Simulation summary

PBEsol+D3 predicts that ordered KBr<sub>0.5</sub>I<sub>0.5</sub> (space group No. 123) has a volume of 37.9 Å³/atom.

PET-OMat-S (machine-learned potential) predicts that Ru<sub>4</sub>Ag<sub>2</sub>CuNi<sub>5</sub> intermetallic (space group No. 8) (Cm order with 33% unlike pairs) has a volume of 13.2 Å³/atom.

DFT (r2SCAN) predicts that Ag<sub>2</sub>CdSiSe<sub>2</sub>Te<sub>2</sub> (space group No. 5) (remark: doubtful) has a hole mass (harmonic mean over directions) of 0.900 m_e.

HSE06+D3(BJ) predicts that C<sub>4</sub>H<sub>5</sub>BrClN<sub>3</sub> (space group No. 2) (at 1 GPa) has a volume of 11.2 Å³/atom. Measurements on C4H5BrClN3 (P-1) at ambient pressure find a volume of 11.97 Å³/atom (158 K, diffraction).